Calculated properties

Compound	Symmetry	System	measured	Functional	Remark	Result
Sb2SSeTe	R3m	sheet, 2 layers	-	PBE+D3(BJ)	doubtful	ionization potential (IP) 5.8 eV
rhombohedral WSSe	R3m, rhombohedral	2D sheet, 1 monolayer	WSSe (alloy, P63/mmc): optical gap 1.77 eV (1 layer, micro-photoluminescence peak)	LDA	-	calculated lowest direct band-gap energy E_dir 1.886 eV
rhombohedral ordered Ge₀.₂₅Si₀.₇₅	R3, rhombohedral	point defect Va(Si)⁰ (site 3 of 5), 24-atom cell, Si-rich growth conditions	-	SevenNet-0 (machine-learned potential)	-	formation energy E_f 2.4 eV
cubic ordered Al₀.₇₅Ga₀.₂₅N	Pm3̄m, cubic	-	-	PBEsol	-	cell length a 4.098 Å
GaInO3	R-3	(0001) surface, 14.1 Å film	-	PBEsol	-	mean distance to the closest neighbouring atom 1.986 Å; extent of the slab's atomic coordinates along the surface normal 12.02 Å; min. internuclear distance 1.918 Å
orthorhombic AlGaNAs	Pmm2, orthorhombic	point defect C(N), 12.5% C doping	-	PBE	-	cell length a 3.472 Å; lattice constant b 3.668 Å; lattice parameter c 5.229 Å; average nearest-neighbor distance at the 4-coordinate dopant site 2.027 Å; relative change in volume per atom 0.406 %
tetragonal ordered Hf₀.₅Ti₀.₅N	P4/mmm, tetragonal	-	-	PBEsol	-	density of states within about 0.2 eV of the Fermi energy 0.374 states/eV per atom; average Fermi velocity 7.966 10⁵ m/s
ZrO2	P42/nmc	(100) surface, 9.0 Å film	ZrO2 (phase not stated): electron affinity 2.5 eV	PBE	-	EA 2.2 eV
tetragonal Zr₂CN	P4/mmm, tetragonal	-	-	r2SCAN	doubtful: it includes the strain energy of another functional's geometry	heat of formation -1.6 eV per atom
(100) tetragonal Nb₄CN₂ surface	I4/mmm, tetragonal	film 8.9 angstroms in thickness	-	PBE	-	surface formation energy 1.6 J/m2
cubic ordered K₀.₂₅Rb₀.₇₅NaTe	P4̄3m, cubic	-	-	PBEsol	doubtful: the cell and its end members may not have kept one structure	formation energy referenced to the F4̄3m phases of RbNaTe and KNaTe 1.027 meV/atom
orthorhombic ordered Ga₀.₂₅Al₀.₇₅As	Amm2, orthorhombic	point defect Al(Ga)⁰, supercell size: 64 atoms, reference: pure elements	-	BLYP+D3	doubtful: it includes the strain energy of another functional's geometry	formation energy E_f -0.7 eV